First-principles data

cubic K2SiF6 by r2SCAN+D4 → calculated direct gap E_g,dir 8.601 eV; vs measured: optical gap 9.6 eV (powder, 7.3 K, exciton peak in synchrotron VUV luminescence excitation spectrum)
B2 Fe1 Ni1(0 1 0) slab (Amm2), slab thickness = 7.1 Å by RPBE → electron work function 4.31 eV
ordered W0.75Mo0.25Se1.25Te0.75 (P3m1), Vac_W^0 center (next to 6 Te), 36-atom simulation cell, with respect to the elemental phases by rev-vdW-DF2 (remark: doubtful) → ΔE_f 2.41 eV
Cd3ZnSe3S (Pm) by revTPSS (remark: doubtful: it includes the strain energy of another functional's geometry) → formation energy referenced to the Pmm2 phases of Cd3ZnSe4 and Cd3ZnS4 2.036 meV per atom
ordered Na2Si0.5Ge0.5O3 (Cm) by SevenNet-l3i5 (machine-learned potential) → average volume per atom 13.9 Å³/atom
N3 Sc2 Y1 (P4/mmm), Vac_Y^0 center, calculated in a cell of 48 atoms by LDA (remark: doubtful) → cell spin magnetic moment 0.478 μ_B, maximum local spin moment 0.067 μ_B
hexagonal graphite (C), two-dimensional structure, 1L by r2SCAN (remark: doubtful) → electron work function 4.32 eV; vs measured: C (graphene, P63/mmc): work function 4.5 eV (monolayer, UPS)
C2 Nb1 V1 (R-3m), Va_V^0 center, 28-atom simulation cell, with respect to the elemental phases by PBEsol → ΔE_f 5.09 eV